DFT results

* AlVSe<sub>4</sub> [P2/m, monoclinic]: v2-sregTM density of states within about 0.2 eV of the Fermi level 0.430 states/eV per atom, spin polarisation near the Fermi level 40.75 %, largest spin moment on one atom 0.701 μB
* Nb<sub>2</sub>MoAu<sub>2</sub> [I4/mmm, tetragonal]: PET-MAD-S 1.6 (machine-learned potential) volume 17.2 Å³ per atom
* NdCu2BiO2Se2 [P4mm, tetragonal]: MGGAC largest spin moment on one atom 2.862 μB
* lead metaniobate [Pmma, orthorhombic]: HSE06 theoretical band gap 2.92 eV
* C<sub>4</sub>Cl<sub>6</sub> [C2/m, monoclinic], at 6 GPa: HSE06+D3 theoretical band gap 4.86 eV
* h-gallium(II) telluride, at 4 GPa: r²SCAN+D3(BJ) lattice constant a 3.963 Å, lattice constant c 16.03 Å, density 6.013 g/cm³, mean distance to the nearest neighbour 2.498 Å, shortest distance from Te to its first shell of neighbours 2.618 Å, longest distance from Te to its first shell of neighbours 2.618 Å; vs experimental value: GaTe (GaS type, P63/mmc) at ambient pressure: a = 4.06, c = 16.96 Å; GaTe (monoclinic, C2/m) at ambient pressure: density 5.44 g/cm³
* CaCrF<sub>6</sub> [R-3, rhombohedral]: PBEsol formation energy -3.03 eV per atom
* Ga<sub>4</sub>Al<sub>4</sub>TeSe<sub>7</sub> [P3m1, trigonal], -1.5% biaxial strain in the (0001) plane: rev-vdW-DF2 hole mass (harmonic mean over directions) 0.268 m_e, energy relative to the unstrained cell 4.125 meV/atom, mean in-plane stress, positive in tension -1.685 GPa
* Y<sub>5</sub>AsSe<sub>4</sub> [Immm, orthorhombic]: HSE03 volume 23.8 Å³ per atom
* Rb2InBiCl6 [R3], on the lattice of K2InBiCl6: HSE06 theoretical band gap 2.66 eV
* C<sub>10</sub>H<sub>12</sub>Br<sub>2</sub>CuN<sub>4</sub>O<sub>2</sub> [P-1, triclinic], at 4 GPa: PET-OMat-S+D3(BJ) (machine-learned potential) volume 8.8 Å³ per atom; vs experimental value: C10H12Br2CuN4O2 (P-1) at ambient pressure: volume 10.84 Å³/atom (123 K, diffraction)
* monoclinic yttrium(III) oxide [C2/m, monoclinic], at 5 GPa: SevenNet-0 (machine-learned potential) volume 13.6 Å³ per atom; vs experimental value: Y2O3 (Ia-3) at ambient pressure: volume 14.91 Å³/atom (diffraction)
* C<sub>4</sub>H<sub>7</sub>BrINTe<sub>2</sub> [Cc, monoclinic]: PBE0-1/3 theoretical band gap 4.01 eV
* CsRbAgSb [P21/m]: revM11 theoretical band gap 5.44 eV
* TlTaF<sub>6</sub> [R-3m, rhombohedral]: HSE06+BSE median energy of the optical transitions 8.041 eV
* NbCo4Al3 [I4/mmm], +1% biaxial strain in the (001) plane: r2SCAN volume 12.4 Å³ per atom
* MoCo<sub>4</sub>Cu [I422, tetragonal]: PET-OMat-S (machine-learned potential) (remark: without LO-TO splitting) highest zone-center phonon 339 cm⁻¹
* Ba<sub>2</sub>PdNiSb<sub>2</sub> [P-6m2, hexagonal], -1.2% biaxial strain in the (0001) plane: PBEsol magnetic moment 0.00 μB per atom
* Ti<sub>2</sub>FePd<sub>9</sub> [P4/mmm, tetragonal]: r2SCAN density of states within about 0.4 eV of the Fermi level 0.476 states/eV per atom, spin polarisation near the Fermi level -19.23 %, largest spin moment on one atom 3.569 μB
* InAlSb2 [R3m]: rev-vdW-DF2 (remark: without LO-TO splitting) highest zone-center phonon 297 cm⁻¹
* Ag<sub>4</sub>SF<sub>2</sub> [I4/mmm, tetragonal]: SevenNet-l3i5+D3(BJ) (machine-learned potential) lowest optical phonon at the zone centre (negative if imaginary) -65.08 cm⁻¹
* Co<sub>5</sub>Au [Cmmm, orthorhombic]: EAM (force field) lowest optical phonon at the zone centre (negative if imaginary) 120.7 cm⁻¹
* AgNbN<sub>2</sub> [R-3m, rhombohedral]: PBEsol theoretical smallest direct gap 0.797 eV
* Pt2ZnIn2 [P-3m1], at 8 GPa: PBEsol elastic constant C33 305.9 GPa, elastic constant C44 67.74 GPa, Poisson's ratio (Hill average) 0.361, longitudinal speed of sound in a polycrystal 4.371 km/s, transverse speed of sound in a polycrystal 2.039 km/s, elastic Debye temperature 264.0 K
* NaSrGeNbO<sub>6</sub> [F-43m, cubic]: HSE06 theoretical band gap 4.67 eV
* NiAs-type IrSn: LAK density of states within about 0.2 eV of the Fermi level 0.375 states/eV per atom, mean Fermi velocity 8.206 10⁵ m/s
* Au<sub>2</sub>Ga<sub>2</sub>S<sub>3</sub>Te [C2, monoclinic]: PBEsol+D3(BJ) electron effective mass 0.21 electron masses
* LiLu2OsO6 [P21/c]: PBEsol volume 11.0 Å³ per atom
* ordered NiTe<sub>0.5</sub>Se<sub>1.5</sub> [R-3m, rhombohedral]: r²SCAN+D3(BJ) lattice constant a 7.097 Å, lattice constant c 16.56 Å, density 6.647 g/cm³, mean distance to the nearest neighbour 2.400 Å
* YbSbO4 [I41/amd]: r2SCAN elastic constant C13 101.6 GPa, elastic constant C33 310.5 GPa, elastic constant C44 60.59 GPa, Poisson's ratio (Hill average) 0.340, longitudinal speed of sound in a polycrystal 5.554 km/s, transverse speed of sound in a polycrystal 2.735 km/s
* PbWS<sub>2</sub>Se<sub>2</sub> [P-3m1, trigonal]: TM (remark: doubtful: it includes the strain energy of another functional's geometry) formation energy -0.11 eV per atom
* InNi<sub>8</sub>CuSn<sub>2</sub> [P3m1, trigonal], on the lattice of PdNi8CuSn2: HISS density of states within about 0.4 eV of the Fermi level 0.373 states/eV per atom